Calculated properties

Within vdW-DF3-opt2, PbO in No. 198 is found to have a calculated minimum direct band gap of 2.099 eV. Experiment gives PbO (P4/nmm) a smallest direct gap of 2.84 eV (300 K, optical absorption).
Within HSE06, ZnLiKS2 in No. 119 is found to have a calculated minimum direct band gap of 3.686 eV.
Within vdW-DF-cx, Au2AgTeSe3Cl in No. 8 is found to have a calculated minimum direct band gap of 0.813 eV.
Within PBEsol, wurtzite MgSe (uniaxial strain ∥ [11-20]: +1.5%) is found to have a calculated minimum direct band gap of 2.466 eV. When unstrained MgSe (zinc blende, F-43m) is measured, the band gap is 4.05 eV (300 K).
Pb3SSe2 in No. 164 was studied in M06-HF, where its calculated minimum direct band gap equals 5.506 eV.
Within WC, BiCuS2 in No. 122 (remark: doubtful: the result may owe much to the strain of another method's geometry) is found to have a calculated minimum direct band gap of 0.628 eV. As measured, BiCuS2 (Pnma) has a band gap of 1.65 eV.
Within HISS, Cu2Ga2SeSTe2 in C2 is found to have a calculated minimum direct band gap of 1.818 eV.
TaMg3N3 in No. 63 (ε_biax = +1% in the (100) plane) was studied in TM (remark: doubtful: the gap is so narrow that the bands may be crossed or inverted), where its calculated minimum direct band gap equals 0.059 eV.
CaBaTe2 in No. 166 was studied in TASK, where its calculated minimum direct band gap equals 3.475 eV.
Within HSE06, AlAgSTe in No. 24 (cell parameters taken from AgGaSTe) is found to have a calculated minimum direct band gap of 2.092 eV.
Ba4N2HI in No. 166 (+2.25% strain along the [0001] axis, no transverse cell relaxation) was studied in r2SCAN, where its calculated minimum direct band gap equals 1.512 eV.
Within HSE06, LiAlTe2 in I-42d is found to have a calculated minimum direct band gap of 3.133 eV.
Li3Na3TePo2 in No. 44 (+2.25% strain along the [001] axis, no transverse cell relaxation) was studied in HSE06, where its calculated minimum direct band gap equals 2.435 eV.
Within rSCAN, SrAgCO3F in No. 187 (cell parameters taken from KSrCO3F) is found to have a calculated minimum direct band gap of 2.052 eV.
HfCs2Cl4Br2 in No. 139 was studied in HSE06, where its calculated minimum direct band gap equals 4.921 eV.
Sn2CdCaO6 in No. 44 (cell parameters taken from CaMgSn2O6) was studied in HSEsol+SOC, where its calculated minimum direct band gap equals 3.575 eV.
In4As2PSb in No. 82 (ε_biax = -1% in the (001) plane) was studied in sX-LDA, where its calculated minimum direct band gap equals 0.287 eV, its strain energy equals 1.498 meV/atom and its mean in-plane normal stress in the tension-positive convention equals -0.842 GPa.
Within HSE06, AuLaS2 in No. 11 (uniaxial strain ∥ [100]: +1.2%) is found to have a calculated minimum direct band gap of 2.301 eV.
Within HSE06, Hf2CN4 in No. 164 (uniaxial strain ∥ [0001]: -2%) is found to have a calculated minimum direct band gap of 3.714 eV, a strain energy of 4.624 meV/atom and a uniaxial normal stress (compression negative) of -5.858 GPa.
Within r2SCAN, ZnCN2 in No. 122 (external pressure of 4 GPa) is found to have a calculated minimum direct band gap of 4.271 eV.
β-GaS (uniaxial strain ∥ [0001]: -0.75%) was studied in LDA, where its calculated minimum direct band gap equals 1.412 eV. Measurements on unstrained GaS (P63/mmc) find a smallest direct gap of 3.05 eV.
ZnHg3Se4 in No. 160 was studied in HSE06, where its calculated minimum direct band gap equals 0.194 eV.
Within HSE06, BeNaN in No. 64 is found to have a calculated minimum direct band gap of 2.512 eV.
LuNaCs2Br6 in No. 225 (cell parameters taken from Cs2NaLuCl6) was studied in RS-DDH, where its calculated minimum direct band gap equals 6.693 eV.